Computed values

| Crystal | Symmetry | System | Method | Remark | Result | experiment |
|---|---|---|---|---|---|---|
| InGaSe2 | P-6m2, #187 | neutral Se-on-Ga antisite, 32-atom cell | PBE+D3(BJ) | - | mean radial displacement of the defect's first coordination shell (positive outward) 0.225 Å; maximum host-atom displacement Δr_max 0.958 Å | - |
| β′-CuZn(1 1 0) surface | - | 12.3 Å film | optB88-vdW | - | E_surf 1.61 J m⁻² | - |
| 3R-LaCuO2 | - | neutral vacant Cu site, 32-atom cell, from the pure elements | SevenNet-0 (machine-learned potential) | - | defect formation enthalpy ΔHf 1.08 eV | - |
| PdSn4 | Ccce, #68 | - | DFT-r2SCAN | - | crystal density 7.984 g/cm³; mean nearest-neighbour (NN) spacing 2.804 Å; cell parameter a 6.483 Å; unit cell dimension b 11.59 Å; length of lattice vector c 6.434 Å; average nearest-neighbor distance around Pd (CN = 8) 2.806 Å | a = 6.442, b = 11.445, c = 6.389 Å (diffraction, on the paper's own axes) |
| zinc-blende SiGe | F-43m | (110) surface, 7.8 Å film, hydrogen-capped | r2SCAN+rVV10 | - | ionisation energy 4.72 eV | - |
| LaLu5ScAlO12 | Cm, #8 | - | MACE-MPA-0+D3(BJ) (machine-learned potential) | doubtful: the cell and its end members may not have kept one structure | mixing enthalpy with respect to Cm LaLu5Al2O12 and Cm LaLu5Sc2O12 26.74 meV/atom | - |
| WMo3STe7 | Pm, #6 | Cl substitutional on S, 1 in 4 | PBE+D3(BJ) | - | cell parameter a 6.288 Å; unit cell dimension b 3.413 Å; length of lattice vector c 13.46 Å; average nearest-neighbor distance at the 3-coordinate dopant site 2.490 Å; relative change in volume per atom 0.634 % | - |
| Cu3AgBr4 | P-43m, #215 | - | PET-MAD-S 1.6+D3(BJ) (machine-learned potential) | - | isotropic aggregate VS 0.979 km/s; elastic-constant Debye temperature TD 115.5 K | - |
| SbAsP2 | P1 | - | PBE+D3(BJ) | - | frequency of the highest optical mode at Γ in the computed cell 335.2 1/cm; mixing enthalpy with respect to Cmc21 AsP and Cmc21 SbP 17.06 meV/atom | - |
| ZrNiSi2(0 1 0) surface | Pmn21, #31 | 11.4 Å film | DFT-PBE | - | average DOS within approximately ±0.2 eV of the Fermi level 0.503 states/eV per atom | - |
| fcc Ni(1 1 1) surface | - | 5.9 Å film | DFT (LDA) | - | total magnetic moment per atom 0.63 Bohr magnetons per atom | - |
| InGaAlAs3(0 1 0) surface | Imm2, #44 | 4.2 Å film | PBE0@PBE | - | conduction band minimum below the vacuum level 3.26 eV | - |